DFT results

Task: estimate the PBEsol result for alpha-bismuth niobate (temperature: 300).
Answer: phonon thermal conductivity κ_ph in the best heat-conducting direction at 300 K (Boltzmann transport, PBEsol functional) 2.90 W/m·K, average κ_L at 300 K without isotope scattering (PBEsol, phonon BTE) 2.38 W/m·K, four-phonon scattering fraction for heat-carrying phonons at 300 K (BTE, PBEsol) 12.6 %, Λ_50 (PBEsol phonon BTE, 300 K) 5.7 nm, a-axis lattice thermal conductivity at 300 K (BTE, PBEsol) 2.90 W/m·K and b-axis lattice thermal conductivity κ_lat at 300 K (PBEsol, phonon BTE) 2.21 W/m·K

Task: estimate the PBEsol result for monoclinic strontium orthosilicate (temperature: 300).
Answer: phonon thermal conductivity κ_ph in the best heat-conducting direction at 300 K (Boltzmann transport, PBEsol functional) 2.11 W/m·K, average κ_L at 300 K without isotope scattering (PBEsol, phonon BTE) 1.69 W/m·K, four-phonon scattering fraction for heat-carrying phonons at 300 K (BTE, PBEsol) 13.0 %, Λ_50 (PBEsol phonon BTE, 300 K) 14.1 nm, a-axis lattice thermal conductivity at 300 K (BTE, PBEsol) 1.51 W/m·K and b-axis lattice thermal conductivity κ_lat at 300 K (PBEsol, phonon BTE) 2.11 W/m·K

Task: estimate the PBEsol result for yttrium oxytelluride (C2/c, No. 15) (temperature: 300).
Answer: phonon thermal conductivity κ_ph in the best heat-conducting direction at 300 K (Boltzmann transport, PBEsol functional) 5.72 W/m·K, average κ_L at 300 K without isotope scattering (PBEsol, phonon BTE) 4.41 W/m·K, four-phonon scattering fraction for heat-carrying phonons at 300 K (BTE, PBEsol) 9.0 %, Λ_50 (PBEsol phonon BTE, 300 K) 5.9 nm, a-axis lattice thermal conductivity at 300 K (BTE, PBEsol) 2.18 W/m·K and b-axis lattice thermal conductivity κ_lat at 300 K (PBEsol, phonon BTE) 5.72 W/m·K

Task: estimate the PBEsol result for Ba3TaAs3O (Pnma, No. 62) (temperature: 300).
Answer: phonon thermal conductivity κ_ph in the best heat-conducting direction at 300 K (Boltzmann transport, PBEsol functional) 2.26 W/m·K, average κ_L at 300 K without isotope scattering (PBEsol, phonon BTE) 1.82 W/m·K, four-phonon scattering fraction for heat-carrying phonons at 300 K (BTE, PBEsol) 6.0 %, Λ_50 (PBEsol phonon BTE, 300 K) 20.9 nm, a-axis lattice thermal conductivity at 300 K (BTE, PBEsol) 2.26 W/m·K and b-axis lattice thermal conductivity κ_lat at 300 K (PBEsol, phonon BTE) 1.95 W/m·K

Q: What does PBEsol give for YMoO3 (Pnma, No. 62) (temperature: 300) (remark: without scattering by spins)?
A: The phonon thermal conductivity κ_ph in the best heat-conducting direction at 300 K (Boltzmann transport, PBEsol functional) is 3.15 W/m·K, the average κ_L at 300 K without isotope scattering (PBEsol, phonon BTE) is 2.61 W/m·K, the a-axis lattice thermal conductivity at 300 K (BTE, PBEsol) is 3.15 W/m·K, the b-axis lattice thermal conductivity κ_lat at 300 K (PBEsol, phonon BTE) is 2.00 W/m·K and the PBEsol phonon thermal conductivity in the c direction at 300 K from the Boltzmann transport equation is 2.66 W/m·K.

Q: What does PBEsol give for ordered Mg0.25Zn0.75Se (P-43m, No. 215) (temperature: 300)?
A: The phonon thermal conductivity κ_ph in the best heat-conducting direction at 300 K (Boltzmann transport, PBEsol functional) is 11.79 W/m·K, the average κ_L at 300 K without isotope scattering (PBEsol, phonon BTE) is 12.27 W/m·K, the four-phonon scattering fraction for heat-carrying phonons at 300 K (BTE, PBEsol) is 16.3 %, the Λ_50 (PBEsol phonon BTE, 300 K) is 159.3 nm, the a-axis lattice thermal conductivity at 300 K (BTE, PBEsol) is 11.79 W/m·K and the b-axis lattice thermal conductivity κ_lat at 300 K (PBEsol, phonon BTE) is 11.79 W/m·K.

Task: estimate the PBEsol result for Ba2SnS4 (P21/c) (temperature: 300).
Answer: phonon thermal conductivity κ_ph in the best heat-conducting direction at 300 K (Boltzmann transport, PBEsol functional) 0.62 W/m·K, average κ_L at 300 K without isotope scattering (PBEsol, phonon BTE) 0.55 W/m·K, four-phonon scattering fraction for heat-carrying phonons at 300 K (BTE, PBEsol) 12.6 %, Λ_50 (PBEsol phonon BTE, 300 K) 9.7 nm, a-axis lattice thermal conductivity at 300 K (BTE, PBEsol) 0.48 W/m·K and b-axis lattice thermal conductivity κ_lat at 300 K (PBEsol, phonon BTE) 0.54 W/m·K

Q: What does PBEsol give for MgAl2SiN4 (I-42m, No. 121) (temperature: 300)?
A: The phonon thermal conductivity κ_ph in the best heat-conducting direction at 300 K (Boltzmann transport, PBEsol functional) is 111.60 W/m·K, the average κ_L at 300 K without isotope scattering (PBEsol, phonon BTE) is 115.95 W/m·K, the four-phonon scattering fraction for heat-carrying phonons at 300 K (BTE, PBEsol) is 2.0 %, the Λ_50 (PBEsol phonon BTE, 300 K) is 155.9 nm, the a-axis lattice thermal conductivity at 300 K (BTE, PBEsol) is 111.60 W/m·K and the b-axis lattice thermal conductivity κ_lat at 300 K (PBEsol, phonon BTE) is 111.60 W/m·K.

Task: estimate the PBEsol result for columbite calcium metaniobate (temperature: 300).
Answer: phonon thermal conductivity κ_ph in the best heat-conducting direction at 300 K (Boltzmann transport, PBEsol functional) 5.04 W/m·K, average κ_L at 300 K without isotope scattering (PBEsol, phonon BTE) 3.53 W/m·K, four-phonon scattering fraction for heat-carrying phonons at 300 K (BTE, PBEsol) 7.1 %, Λ_50 (PBEsol phonon BTE, 300 K) 16.6 nm, a-axis lattice thermal conductivity at 300 K (BTE, PBEsol) 2.74 W/m·K and b-axis lattice thermal conductivity κ_lat at 300 K (PBEsol, phonon BTE) 2.67 W/m·K

Task: estimate the PBEsol result for ordered ZnSe0.2S0.8 (I-4, No. 82) (temperature: 300).
Answer: phonon thermal conductivity κ_ph in the best heat-conducting direction at 300 K (Boltzmann transport, PBEsol functional) 24.22 W/m·K, average κ_L at 300 K without isotope scattering (PBEsol, phonon BTE) 25.44 W/m·K, four-phonon scattering fraction for heat-carrying phonons at 300 K (BTE, PBEsol) 17.8 %, Λ_50 (PBEsol phonon BTE, 300 K) 321.6 nm, a-axis lattice thermal conductivity at 300 K (BTE, PBEsol) 24.22 W/m·K and b-axis lattice thermal conductivity κ_lat at 300 K (PBEsol, phonon BTE) 24.22 W/m·K

Q: What does PBEsol give for Ca4Bi2O9 (P-3c1, No. 165) (temperature: 300, grain: 20)?
A: The phonon thermal conductivity κ_ph in the best heat-conducting direction at 300 K (Boltzmann transport, PBEsol functional) is 5.69 W/m·K, the average κ_L at 300 K without isotope scattering (PBEsol, phonon BTE) is 5.47 W/m·K, the four-phonon scattering fraction for heat-carrying phonons at 300 K (BTE, PBEsol) is 3.6 %, the Λ_50 (PBEsol phonon BTE, 300 K) is 68.9 nm, the a-axis lattice thermal conductivity at 300 K (BTE, PBEsol) is 5.69 W/m·K and the b-axis lattice thermal conductivity κ_lat at 300 K (PBEsol, phonon BTE) is 5.69 W/m·K.

Experimentally, GaAs (F-43m) has a thermal conductivity of 0.45 W/(cm K), or 45 W/(m K) (zincblende).
Task: estimate the PBEsol result for zinc-blende GaAs (F-43m) (temperature: 300).
Answer: phonon thermal conductivity κ_ph in the best heat-conducting direction at 300 K (Boltzmann transport, PBEsol functional) 38.03 W/m·K, average κ_L at 300 K without isotope scattering (PBEsol, phonon BTE) 38.73 W/m·K, four-phonon scattering fraction for heat-carrying phonons at 300 K (BTE, PBEsol) 11.8 %, Λ_50 (PBEsol phonon BTE, 300 K) 245.0 nm, a-axis lattice thermal conductivity at 300 K (BTE, PBEsol) 38.03 W/m·K and b-axis lattice thermal conductivity κ_lat at 300 K (PBEsol, phonon BTE) 38.03 W/m·K

Q: What does PBEsol give for Cr3BO6 (Pnma, No. 62) (temperature: 300) (remark: without scattering by spins)?
A: The phonon thermal conductivity κ_ph in the best heat-conducting direction at 300 K (Boltzmann transport, PBEsol functional) is 32.99 W/m·K, the average κ_L at 300 K without isotope scattering (PBEsol, phonon BTE) is 27.90 W/m·K, the a-axis lattice thermal conductivity at 300 K (BTE, PBEsol) is 23.65 W/m·K, the b-axis lattice thermal conductivity κ_lat at 300 K (PBEsol, phonon BTE) is 25.84 W/m·K and the PBEsol phonon thermal conductivity in the c direction at 300 K from the Boltzmann transport equation is 32.99 W/m·K.

Q: What does PBEsol give for Ca3SnTe4 (P4/mmm, No. 123) (temperature: 300)?
A: The phonon thermal conductivity κ_ph in the best heat-conducting direction at 300 K (Boltzmann transport, PBEsol functional) is 5.75 W/m·K, the average κ_L at 300 K without isotope scattering (PBEsol, phonon BTE) is 5.11 W/m·K, the four-phonon scattering fraction for heat-carrying phonons at 300 K (BTE, PBEsol) is 17.0 %, the Λ_50 (PBEsol phonon BTE, 300 K) is 21.1 nm, the a-axis lattice thermal conductivity at 300 K (BTE, PBEsol) is 5.75 W/m·K and the b-axis lattice thermal conductivity κ_lat at 300 K (PBEsol, phonon BTE) is 5.75 W/m·K.

Q: What does PBEsol give for Ca2NiTeO6 (P21/c, No. 14) (temperature: 300) (remark: without scattering by spins)?
A: The phonon thermal conductivity κ_ph in the best heat-conducting direction at 300 K (Boltzmann transport, PBEsol functional) is 5.05 W/m·K, the average κ_L at 300 K without isotope scattering (PBEsol, phonon BTE) is 4.65 W/m·K, the a-axis lattice thermal conductivity at 300 K (BTE, PBEsol) is 4.66 W/m·K, the b-axis lattice thermal conductivity κ_lat at 300 K (PBEsol, phonon BTE) is 4.42 W/m·K and the PBEsol phonon thermal conductivity in the c direction at 300 K from the Boltzmann transport equation is 4.46 W/m·K.

Q: What does PBEsol give for RbLuO2 (R-3m) (temperature: 300)?
A: The phonon thermal conductivity κ_ph in the best heat-conducting direction at 300 K (Boltzmann transport, PBEsol functional) is 9.73 W/m·K, the average κ_L at 300 K without isotope scattering (PBEsol, phonon BTE) is 8.03 W/m·K, the four-phonon scattering fraction for heat-carrying phonons at 300 K (BTE, PBEsol) is 13.8 %, the Λ_50 (PBEsol phonon BTE, 300 K) is 19.2 nm, the a-axis lattice thermal conductivity at 300 K (BTE, PBEsol) is 9.73 W/m·K and the b-axis lattice thermal conductivity κ_lat at 300 K (PBEsol, phonon BTE) is 9.73 W/m·K.

Task: estimate the PBEsol result for Mg30ZnSnO32 (P4/mmm, No. 123) (temperature: 300).
Answer: phonon thermal conductivity κ_ph in the best heat-conducting direction at 300 K (Boltzmann transport, PBEsol functional) 11.48 W/m·K, average κ_L at 300 K without isotope scattering (PBEsol, phonon BTE) 11.09 W/m·K, four-phonon scattering fraction for heat-carrying phonons at 300 K (BTE, PBEsol) 4.5 %, Λ_50 (PBEsol phonon BTE, 300 K) 91.4 nm, a-axis lattice thermal conductivity at 300 K (BTE, PBEsol) 10.51 W/m·K and b-axis lattice thermal conductivity κ_lat at 300 K (PBEsol, phonon BTE) 10.51 W/m·K

Q: What does PBEsol give for ZnGa2GeN4 (Pmn21, No. 31) (temperature: 300, grain: 20)?
A: The phonon thermal conductivity κ_ph in the best heat-conducting direction at 300 K (Boltzmann transport, PBEsol functional) is 97.57 W/m·K, the average κ_L at 300 K without isotope scattering (PBEsol, phonon BTE) is 101.12 W/m·K, the four-phonon scattering fraction for heat-carrying phonons at 300 K (BTE, PBEsol) is 3.9 %, the Λ_50 (PBEsol phonon BTE, 300 K) is 584.4 nm, the a-axis lattice thermal conductivity at 300 K (BTE, PBEsol) is 89.20 W/m·K and the b-axis lattice thermal conductivity κ_lat at 300 K (PBEsol, phonon BTE) is 91.04 W/m·K.

Q: What does PBEsol give for LiGaSe2 (Pna21) (temperature: 300)?
A: The phonon thermal conductivity κ_ph in the best heat-conducting direction at 300 K (Boltzmann transport, PBEsol functional) is 5.69 W/m·K, the average κ_L at 300 K without isotope scattering (PBEsol, phonon BTE) is 5.32 W/m·K, the four-phonon scattering fraction for heat-carrying phonons at 300 K (BTE, PBEsol) is 15.7 %, the Λ_50 (PBEsol phonon BTE, 300 K) is 92.3 nm, the a-axis lattice thermal conductivity at 300 K (BTE, PBEsol) is 4.96 W/m·K and the b-axis lattice thermal conductivity κ_lat at 300 K (PBEsol, phonon BTE) is 4.94 W/m·K.

Q: What does PBEsol give for SrCu2O2 (I41/amd, No. 141) (temperature: 300)?
A: The phonon thermal conductivity κ_ph in the best heat-conducting direction at 300 K (Boltzmann transport, PBEsol functional) is 2.25 W/m·K, the average κ_L at 300 K without isotope scattering (PBEsol, phonon BTE) is 2.02 W/m·K, the four-phonon scattering fraction for heat-carrying phonons at 300 K (BTE, PBEsol) is 23.4 %, the Λ_50 (PBEsol phonon BTE, 300 K) is 7.1 nm, the a-axis lattice thermal conductivity at 300 K (BTE, PBEsol) is 1.89 W/m·K and the b-axis lattice thermal conductivity κ_lat at 300 K (PBEsol, phonon BTE) is 1.89 W/m·K.

As measured, ZnGeP2 (I-42d) has a thermal conductivity of 35 W/(m K) (in the basal plane, 300 K).
Q: What does PBEsol give for chalcopyrite zinc germanium phosphide (temperature: 300)?
A: The phonon thermal conductivity κ_ph in the best heat-conducting direction at 300 K (Boltzmann transport, PBEsol functional) is 40.74 W/m·K, the average κ_L at 300 K without isotope scattering (PBEsol, phonon BTE) is 45.02 W/m·K, the four-phonon scattering fraction for heat-carrying phonons at 300 K (BTE, PBEsol) is 12.0 %, the Λ_50 (PBEsol phonon BTE, 300 K) is 440.8 nm, the a-axis lattice thermal conductivity at 300 K (BTE, PBEsol) is 40.74 W/m·K and the b-axis lattice thermal conductivity κ_lat at 300 K (PBEsol, phonon BTE) is 40.74 W/m·K.

Task: estimate the PBEsol result for ordered In0.875Al0.125P (F-43m, No. 216) (temperature: 300).
Answer: phonon thermal conductivity κ_ph in the best heat-conducting direction at 300 K (Boltzmann transport, PBEsol functional) 33.43 W/m·K, average κ_L at 300 K without isotope scattering (PBEsol, phonon BTE) 33.61 W/m·K, four-phonon scattering fraction for heat-carrying phonons at 300 K (BTE, PBEsol) 21.0 %, Λ_50 (PBEsol phonon BTE, 300 K) 466.2 nm, a-axis lattice thermal conductivity at 300 K (BTE, PBEsol) 33.43 W/m·K and b-axis lattice thermal conductivity κ_lat at 300 K (PBEsol, phonon BTE) 33.43 W/m·K

Q: What does PBEsol give for Sc4Ga2O (I4/mmm, No. 139) (temperature: 300, grain: 20) (remark: without scattering by electrons; metallic, and in good metals electrons carry most of the heat; the lattice part leaves out scattering by electrons, so may be too high)?
A: The phonon thermal conductivity κ_ph in the best heat-conducting direction at 300 K (Boltzmann transport, PBEsol functional) is 8.88 W/m·K, the average κ_L at 300 K without isotope scattering (PBEsol, phonon BTE) is 6.91 W/m·K, the a-axis lattice thermal conductivity at 300 K (BTE, PBEsol) is 8.88 W/m·K, the b-axis lattice thermal conductivity κ_lat at 300 K (PBEsol, phonon BTE) is 8.88 W/m·K and the PBEsol phonon thermal conductivity in the c direction at 300 K from the Boltzmann transport equation is 2.79 W/m·K.

Task: estimate the PBEsol result for chalcopyrite silver aluminum selenide (temperature: 300, grain: 20).
Answer: phonon thermal conductivity κ_ph in the best heat-conducting direction at 300 K (Boltzmann transport, PBEsol functional) 0.90 W/m·K, average κ_L at 300 K without isotope scattering (PBEsol, phonon BTE) 0.86 W/m·K, four-phonon scattering fraction for heat-carrying phonons at 300 K (BTE, PBEsol) 34.6 %, Λ_50 (PBEsol phonon BTE, 300 K) 7.8 nm, a-axis lattice thermal conductivity at 300 K (BTE, PBEsol) 0.90 W/m·K and b-axis lattice thermal conductivity κ_lat at 300 K (PBEsol, phonon BTE) 0.90 W/m·K

Task: estimate the PBEsol result for germanium disulfide (Fdd2, No. 43) (temperature: 300).
Answer: phonon thermal conductivity κ_ph in the best heat-conducting direction at 300 K (Boltzmann transport, PBEsol functional) 0.66 W/m·K, average κ_L at 300 K without isotope scattering (PBEsol, phonon BTE) 0.56 W/m·K, four-phonon scattering fraction for heat-carrying phonons at 300 K (BTE, PBEsol) 45.0 %, Λ_50 (PBEsol phonon BTE, 300 K) 3.7 nm, a-axis lattice thermal conductivity at 300 K (BTE, PBEsol) 0.66 W/m·K and b-axis lattice thermal conductivity κ_lat at 300 K (PBEsol, phonon BTE) 0.61 W/m·K

Q: What does PBEsol give for AgScSe2 (P-3m1, No. 164) (temperature: 300)?
A: The phonon thermal conductivity κ_ph in the best heat-conducting direction at 300 K (Boltzmann transport, PBEsol functional) is 1.34 W/m·K, the average κ_L at 300 K without isotope scattering (PBEsol, phonon BTE) is 1.19 W/m·K, the four-phonon scattering fraction for heat-carrying phonons at 300 K (BTE, PBEsol) is 21.4 %, the Λ_50 (PBEsol phonon BTE, 300 K) is 2.2 nm, the a-axis lattice thermal conductivity at 300 K (BTE, PBEsol) is 1.34 W/m·K and the b-axis lattice thermal conductivity κ_lat at 300 K (PBEsol, phonon BTE) is 1.34 W/m·K.

Task: estimate the PBEsol result for lithium calcium silicate (I-42m, No. 121) (temperature: 300).
Answer: phonon thermal conductivity κ_ph in the best heat-conducting direction at 300 K (Boltzmann transport, PBEsol functional) 7.84 W/m·K, average κ_L at 300 K without isotope scattering (PBEsol, phonon BTE) 7.01 W/m·K, four-phonon scattering fraction for heat-carrying phonons at 300 K (BTE, PBEsol) 13.9 %, Λ_50 (PBEsol phonon BTE, 300 K) 17.6 nm, a-axis lattice thermal conductivity at 300 K (BTE, PBEsol) 7.84 W/m·K and b-axis lattice thermal conductivity κ_lat at 300 K (PBEsol, phonon BTE) 7.84 W/m·K

Task: estimate the PBEsol result for MgHgSe2 (I-42d) (temperature: 300, grain: 20).
Answer: phonon thermal conductivity κ_ph in the best heat-conducting direction at 300 K (Boltzmann transport, PBEsol functional) 0.88 W/m·K, average κ_L at 300 K without isotope scattering (PBEsol, phonon BTE) 0.82 W/m·K, four-phonon scattering fraction for heat-carrying phonons at 300 K (BTE, PBEsol) 37.2 %, Λ_50 (PBEsol phonon BTE, 300 K) 23.6 nm, a-axis lattice thermal conductivity at 300 K (BTE, PBEsol) 0.78 W/m·K and b-axis lattice thermal conductivity κ_lat at 300 K (PBEsol, phonon BTE) 0.78 W/m·K

Task: estimate the PBEsol result for chalcopyrite MgSnAs2 (temperature: 300).
Answer: phonon thermal conductivity κ_ph in the best heat-conducting direction at 300 K (Boltzmann transport, PBEsol functional) 9.29 W/m·K, average κ_L at 300 K without isotope scattering (PBEsol, phonon BTE) 8.96 W/m·K, four-phonon scattering fraction for heat-carrying phonons at 300 K (BTE, PBEsol) 13.4 %, Λ_50 (PBEsol phonon BTE, 300 K) 212.0 nm, a-axis lattice thermal conductivity at 300 K (BTE, PBEsol) 8.60 W/m·K and b-axis lattice thermal conductivity κ_lat at 300 K (PBEsol, phonon BTE) 8.60 W/m·K

Task: estimate the PBEsol result for ordered ZnSe0.25S0.75 (P-43m, No. 215) (temperature: 300).
Answer: phonon thermal conductivity κ_ph in the best heat-conducting direction at 300 K (Boltzmann transport, PBEsol functional) 20.57 W/m·K, average κ_L at 300 K without isotope scattering (PBEsol, phonon BTE) 21.76 W/m·K, four-phonon scattering fraction for heat-carrying phonons at 300 K (BTE, PBEsol) 16.1 %, Λ_50 (PBEsol phonon BTE, 300 K) 303.1 nm, a-axis lattice thermal conductivity at 300 K (BTE, PBEsol) 20.57 W/m·K and b-axis lattice thermal conductivity κ_lat at 300 K (PBEsol, phonon BTE) 20.57 W/m·K

Q: What does PBEsol give for indium monosulfide (Pnnm, No. 58) (temperature: 300)?
A: The phonon thermal conductivity κ_ph in the best heat-conducting direction at 300 K (Boltzmann transport, PBEsol functional) is 5.88 W/m·K, the average κ_L at 300 K without isotope scattering (PBEsol, phonon BTE) is 4.14 W/m·K, the four-phonon scattering fraction for heat-carrying phonons at 300 K (BTE, PBEsol) is 9.2 %, the Λ_50 (PBEsol phonon BTE, 300 K) is 52.6 nm, the a-axis lattice thermal conductivity at 300 K (BTE, PBEsol) is 2.37 W/m·K and the b-axis lattice thermal conductivity κ_lat at 300 K (PBEsol, phonon BTE) is 4.14 W/m·K.

Q: What does PBEsol give for BaAu2O4 (I41/a, No. 88) (temperature: 300)?
A: The phonon thermal conductivity κ_ph in the best heat-conducting direction at 300 K (Boltzmann transport, PBEsol functional) is 11.92 W/m·K, the average κ_L at 300 K without isotope scattering (PBEsol, phonon BTE) is 10.38 W/m·K, the four-phonon scattering fraction for heat-carrying phonons at 300 K (BTE, PBEsol) is 5.6 %, the Λ_50 (PBEsol phonon BTE, 300 K) is 79.2 nm, the a-axis lattice thermal conductivity at 300 K (BTE, PBEsol) is 9.57 W/m·K and the b-axis lattice thermal conductivity κ_lat at 300 K (PBEsol, phonon BTE) is 9.57 W/m·K.